Calculated properties

PBE+D3(BJ) gives TaSeS in P-6m2, #187 an energy of formation of -1.0 eV/atom.
MACE-MPA-0 (machine-learned potential) predicts that PbGaSnH in P3m1 has an energy of formation of 0.1 eV/atom.
PBEsol gives Ruddlesden–Popper Li2SrTa2O7 in I4/mmm, #139 (remark: doubtful: it includes the strain energy of another functional's geometry) an energy of formation of -2.9 eV/atom.
PBE gives Ti3PtSi4 in Pm (remark: doubtful: it includes the strain energy of another functional's geometry) an energy of formation of -0.6 eV/atom.
PBE+D3(BJ) predicts that InGaSeTe in P-6m2 has an energy of formation of -0.3 eV/atom.
r2SCAN predicts that Ga4Al2P5As in Pmm2, #25 has an energy of formation of -0.6 eV/atom.
PBE gives CdMn3Te4 in P-3m1 (spins ferromagnetic) an energy of formation of -0.1 eV/atom.
MACE-MPA-0 (machine-learned potential) predicts that Hf3TaC4 in Pm-3m has an energy of formation of -1.0 eV/atom.
MACE-MPA-0 (machine-learned potential) predicts that Li6S2HI in C2, #5 has an energy of formation of -1.0 eV/atom.
LDA predicts that NbPbS2 in P63/mmc, #194 has an energy of formation of -1.1 eV/atom.
PBE predicts that NiAuSi2 in Pmn21, #31 has an energy of formation of -0.1 eV/atom.
LDA gives cubic SnTiO3 in Pm-3m an energy of formation of -2.6 eV/atom.
When In2O3 (C-M2O3 type, Ia-3) is measured, the formation enthalpy is -926 kJ/mol (298 K). PBE gives In2O3 in C2/m an energy of formation of -1.5 eV/atom.
LDA predicts that Cu2AlSn in P-6m2, #187 has an energy of formation of -0.1 eV/atom.
PBE+D3(BJ) predicts that Ga2SeS in R3m has an energy of formation of -0.6 eV/atom.
Experimentally, KNbO3 (orthorhombic perovskite, Amm2) has a formation enthalpy of -1336 kJ/mol (powder, 298 K, oxide melt solution calorimetry with thermochemical cycle). MS2 predicts that rhombohedral potassium niobate has an energy of formation of -2.6 eV/atom.